Calculated properties

crystal; space group; method; result; experimental value
V4BeO5; Cm; r2SCAN meta-GGA; enthalpy of formation -2.24 eV/atom; -
VCrO5; P4/n; r²SCAN+U; calculated direct band gap 2.06 eV; -
VLu5K6O12; R3m; r²SCAN+U; enthalpy of formation -2.90 eV/atom; -
Hf2LaNaO6; R3; G0W0 with spin-orbit coupling; calculated band gap 6.43 eV; -
TiLu2O5; C2/c; GGA-PBE; "ρ_calc 7.71 g cm⁻³; signed distance to the hull of all other phases (positive above) 71 meV/atom; cohesive energy 6.97 eV/atom"; -
Bi2MgLa2I2; R-3m; r²SCAN+rVV10; net magnetic moment μ 0.00 Bohr magnetons per atom; -
HfScB; P-3m1; r2SCAN meta-GGA; calculated band gap 0.00 eV; -
Cs2Te5; Cmcm; HSEsol; net magnetic moment μ 0.00 Bohr magnetons per atom; -
Gd2CaSrO5; Cmcm; GGA-PBE; V/N 15.5 Å³ per atom; -
CuAgCs2Cl6; Fm-3m; r²SCAN+rVV10; net magnetic moment μ 0.00 Bohr magnetons per atom; -
SnPtLuLi; F-43m; GGA-PBE; enthalpy of formation -0.89 eV/atom; -
SnBiRb4I3; R3m; HSE06 hybrid DFT; calculated band gap 0.46 eV; -
PdNa2H4; P4/mmm; DD-r²SCANH with spin-orbit coupling; calculated band gap 2.08 eV; -
Ba2PdI4; P4/mmm; r²SCAN+rVV10; "ρ_calc 5.34 g cm⁻³; signed distance to the hull of all other phases (positive above) 378 meV/atom; cohesive energy 3.52 eV/atom; DOS at the Fermi level 0.30 per eV per atom"; -
Be2KCsO3; Cm; r²SCAN+rVV10; "ρ_calc 3.46 g cm⁻³; cohesive energy 4.87 eV/atom"; -
Ti7O10; Cm; r²SCAN+U; enthalpy of formation -2.99 eV/atom; -
Co3O7P; R3m; r²SCAN+U; enthalpy of formation -1.55 eV/atom; -
PBr4Cl5; P1; r²SCAN+D4; "ρ_calc 2.69 g cm⁻³; signed distance to the hull of all other phases (positive above) 19 meV/atom"; -
LaSbSiO6; P-31c; r2SCAN meta-GGA; V/N 12.6 Å³ per atom; -
FeNa2O4; Cmcm; r²SCAN+U; enthalpy of formation -1.31 eV/atom; FeNa2O4 (phase not stated): formation enthalpy = -251 kcal/mol
Ca3FeS4O16; Pmm2; r2SCAN meta-GGA; V/N 12.2 Å³ per atom; -
H5As3O10; P1; r2SCAN meta-GGA; "ρ_calc 2.90 g cm⁻³; signed distance to the hull of all other phases (positive above) 27 meV/atom; cohesive energy 3.84 eV/atom"; -
Ni(OH)2; Pmn21; HSE06 hybrid DFT; net magnetic moment μ 0.00 Bohr magnetons per atom; -
CoVB3; Cmcm; GGA-PBE; "ρ_calc 6.04 g cm⁻³; signed distance to the hull of all other phases (positive above) -16 meV/atom; cohesive energy 6.45 eV/atom; DOS at the Fermi level 0.36 per eV per atom"; -
TaLuSrRaO6; R3; r2SCAN meta-GGA; V/N 14.6 Å³ per atom; -
SiH3Br; Cmc21; rev-vdW-DF2; net magnetic moment μ 0.00 Bohr magnetons per atom; -
MoNa4O5; P-1; GGA-PBE; calculated direct band gap 2.80 eV; -
ScPd; Pm-3m; r2SCAN meta-GGA; enthalpy of formation -0.91 eV/atom; formation enthalpy = -179 kJ/mol
Fe5Li9F20; C2; r²SCAN+U; "ρ_calc 3.20 g cm⁻³; signed distance to the hull of all other phases (positive above) 51 meV/atom"; -
KSbSe2; C2/c; r²SCAN+rVV10; V/N 32.1 Å³ per atom; KSbSe2 (P-1): volume = 30.48 Å³/atom (diffraction)
Ti2O2N; P-3m1; r²SCAN+rVV10; enthalpy of formation -2.70 eV/atom; -
orthorhombic SiSe2; -; r²SCAN+rVV10; net magnetic moment μ 0.00 Bohr magnetons per atom; -